r²SCAN gives Ba2AuIn5 (Cmcm) an electrons per atom (filled shells, In 5p) of 2.3 and a band centre from the Fermi level (filled shells, In 5p) of -2.68 eV.

r²SCAN predicts that Zr2SnP (R3m) has a plasma frequency of 4.20 eV, a rms Fermi velocity of 5.63 ×10⁵ m/s, a resistivity times mean free path of 17.3 ×10⁻¹⁶ Ω m², a lowest plasma frequency of 3.45 eV, a highest plasma frequency of 4.53 eV and a resistivity times mean free path along best axis of 14.8 ×10⁻¹⁶ Ω m².

r²SCAN predicts that SmOs4B4 (P4_2/n) has a states at the Fermi level of 0.73 per eV per atom.

HSE gives MoO3 (Pc) a calculated least direct gap of 2.39 eV and a calculated band gap with spin-orbit coupling of 2.39 eV. Measurements on MoO3 (Pnma) find an optical gap of 3.05 eV (direct edge, optical spectra). Measurements on MoO3 (orthorhombic alpha-MoO3, Pnma) find a smallest direct gap of 3.2 eV (nanostructure, diffuse reflectance spectroscopy).